First-principles data

| Crystal | Space group | Case | Method | Remark | Result | experiment |
|---|---|---|---|---|---|---|
| ZrTi2NbSi8 | Amm2 | - | PET-OMAD-S (machine-learned potential) | - | compression modulus 137 GPa | - |
| T2-Mo5B2Si | - | -2.4% isotropic strain within the (001) plane | PBEsol | - | DOS within ~0.4 eV of E_F 0.595 states/eV per atom; strain-induced change in total energy 22.30 meV per atom; mean in-plane stress σ_∥ (positive = tensile) -12.23 GPa | - |
| HfO2 | P42/nmc | - | LDA | - | ε_s 45 | HfO2 (phase not stated): static permittivity = 25 (bulk value) |
| titanium orthosilicate | P2 | -2.4% [010] uniaxial strain | HSE06 | - | theoretical minimum direct band gap 5.364 eV | - |
| ordered Ba0.5Sr0.5Sn3 | Fm-3m | - | PET-MAD-S 1.6 (machine-learned potential) | - | lowest zone-center optical phonon frequency (negative if imaginary) -81.89 cm-1 | - |
| FeCl2 | C2/m | - | rev-vdW-DF2 | not the ground state | shortest Cl–X distance (X in the first shell) 2.449 Å; first-shell Cl bond distance (max.) 2.459 Å | - |
| TaCrP2 | P3m1 | - | PBE | - | calculated density 6.791 g cm⁻³; avg. NN distance r_NN 2.316 Å; a-axis lattice constant 3.350 Å; unit-cell parameter c 7.420 Å; avg. NN distance at the P site (4 neighbors) 2.361 Å | - |
| CuGaSSe | Cc | - | PBE | - | m_h* (harmonic average over directions) 0.197 m0 | - |
| MgCd5S3Se3 | P3m1 | -1.5% isotropic strain within the (0001) plane | r2SCAN | - | theoretical energy band gap 1.3 eV | - |
| rock salt lead selenide | Fm-3m | - | PBE | - | VRH shear modulus G 27.33 GPa; E_Hill 68.66 GPa; elastic stiffness constant C11 116.0 GPa; elastic stiffness constant C12 12.44 GPa; elastic stiffness constant C44 17.30 GPa | shear modulus = 25.9 GPa (clausthalite), Young's modulus = 65.2 GPa (300 K, ultrasonic pulse-echo), C11 = 123.7 GPa (300 K), C12 = 19.8 GPa (rock salt, 195.8 K), C44 = 16.42 GPa (rock salt, 195.8 K) |
| VCo2 | P-3m1 | cell parameters taken from VCr2 | revTPSS | - | net magnetization 0.8 μB/atom | - |
| Mg2LiPd3In2 | P-4m2 | - | MACE-MPA-0 (machine-learned potential) | - | compression modulus 81 GPa | - |
| Sn | Pm-3m | - | PBEsol | - | volume per atom 28 A^3/atom | Sn (I41/amd): volume = 27.05 Å³/atom (diffraction) |
| HfSSe | P3m1 | +1% [11-20] uniaxial strain | LDA | - | theoretical minimum direct band gap 1.354 eV | - |
| SrAlSn | P-6m2 | - | PET-OMat-S (machine-learned potential) | - | formation enthalpy -0.4 eV atom⁻¹ | - |
| matlockite (PbFCl) | P4/nmm | at 6 GPa | PBEsol | - | change in cell volume -7.923 % | - |